Simulation summary

Compound & Space group & Case & expt. & Method & Computed band gap [eV] \\
\hline
SiSSe & #46 & at a pressure of 6 GPa & - & GW (G0W0 from HSE06) & 3.31 \\
Mo₅Ta₃ & #69 & in the unit cell of W₃Mo₅ & - & HSEsol & 0.00 \\
SrBaSTe & #160 & - & - & DFT-HSE06 & 2.38 \\
CuAgSb & #129 & - & - & DFT-HSE06 & 0.00 \\
AgBa₂P & #166 & in the unit cell of Ba₂AgAs & - & DFT-HSE06 & 1.40 \\
ZnGa2GeN4 & Pm & on the lattice of ZnAl2GeN4 & unstrained ZnGa2GeN4 (alloy, P63mc): band gap = 3.02 eV & LC-ωPBE & 8.02 \\
GaIn₄AsSb₄ & #160 & at a pressure of 1.5 GPa & - & BLYP & 0.00 \\
Co2HfSi2 & I4/mmm & -0.75% biaxial strain in the (100) plane & - & DFT-HSE06 & 0.00 \\
SnHfO₄ & #15 & - & - & B3PW91 & 5.17 \\
GaCdAsSe & #160 & - & - & DFT-HSE06 & 1.03 \\
wurtzite zinc selenide & - & - & band gap = 2.8 eV (wurtzite, 300 K, direct) & DFT-HSE06 & 2.47 \\
OsSr₂H₆ & #225 & - & - & GW (G0W0 from r2SCAN) & 4.06 \\
SnHfS₄ & #15 & - & - & SOGGA & 0.63 \\
Ni₆Zr₂HfSc₃ & #12 & +1% biaxial strain parallel to (001) & - & HISS & 0.00 \\
SrPb3O4 & Pm & - & - & mBJ & 2.63 \\
VPSe & #71 & - & - & DFT-HSE06 & 0.00 \\
Ta₄W₃Nb₂ & #164 & - & - & DFT-PBEsol & 0.00 \\
L12 Pt₃Cr & #221 & -0.75% biaxial strain parallel to (001) & - & PBEsol+DMFT & 0.00 \\
Cs₂SN₂ & #166 & - & - & MS-PBEl & 1.32 \\
Ru₂CaC₂ & #70 & - & - & DFT (LDA) & 0.00 \\
RuPtZnAl & F-43m & - & - & HISS & 0.00 \\
AlMgCu₆ & #225 & in the unit cell of Pt₆MgAl & - & HISS+SOC & 0.00 \\
InGa6As7 & R3m & on the lattice of InGa6P7 & - & DFT-HSE06 & 1.49 \\
PtSnS₂Te₂ & #156 & +2% biaxial strain parallel to (0001) & - & SCAN & 0.00 \\
I₃BrCl₄ & #6 & - & - & HSE06+D3(BJ) & 2.78 \\
SrMgO2 & P3121 & - & - & r2SCAN+D4 & 3.90 \\
Cd5Sn3Se8 & R-3m & - & - & sX-LDA & 0.00 \\
Zn₃MgSe₃Te & #38 & +1.5% biaxial strain parallel to (001) & - & DFT-HSE06 & 2.18 \\
macedonite (lead titanate) & - & +3% biaxial strain parallel to (110) & - & DFT-HSE06 & 3.20 \\
MgGa2SnN4 & I-42m & - & - & DFT-HSE06 & 2.41 \\
ZnCs₂F₅ & #123 & -2% biaxial strain parallel to (001) & - & r2SCAN+SOC & 0.00 \\
Na₆K₃AsP₂ & #71 & - & - & DFT-HSE06 & 1.56 \\